Simulation summary

- ReCoCuPb (F-43m): MACE-MPA-0 (machine-learned potential) cell volume per atom 15.1 A^3/atom
- HfMoO5 (I4mm): PET-OMat-S (machine-learned potential) cell volume per atom 19.4 A^3/atom
- NaCuO (I4/mmm), (001)-plane biaxial strain: -1.2%: RPBE cell volume per atom 16.4 A^3/atom [experiment: unstrained NaCuO (I4/mmm): volume = 15.27 Å³/atom (diffraction)]
- ordered Hf0.5Zr0.5CO4 (I-4m2): DFT (PBEsol) a-axis length 6.386 angstrom, c-axis length 5.438 angstrom, calculated density 6.316 g/cm3, mean NN distance 1.522 angstrom, shortest O–neighbor distance in the first coordination shell 1.398 angstrom, maximum first-shell O–neighbour separation r_max 1.398 angstrom
- Li2ScTa (Pmm2), under uniaxial strain of +0.75% in the [100] direction: PET-MAD-S 1.6 (machine-learned potential) ΔE vs. the undeformed cell 0.382 meV atom⁻¹, axial stress under uniaxial loading (tensile positive) 0.866 GPa
- calcite-type titanium borate: r2SCAN meta-GGA calculated density 3.777 g/cm3, mean NN distance 1.518 angstrom, a-axis length 4.679 angstrom, c-axis length 14.84 angstrom, mean distance between the titanium site and the 6 closest atoms 2.067 angstrom [experiment: a = 4.672, c = 14.949 Å (diffraction)]
- NaBiS2 (sodium bismuth sulfide) (R-3m), at p = 4.5 GPa: DFT (PBEsol) cell volume per atom 21.5 A^3/atom
- Hg2TeS (R-3m): DFT (PBE) calculated density 9.195 g/cm3, mean NN distance 2.889 angstrom, a-axis length 4.113 angstrom, c-axis length 20.74 angstrom, mean distance between the mercury site and the 6 closest atoms 2.940 angstrom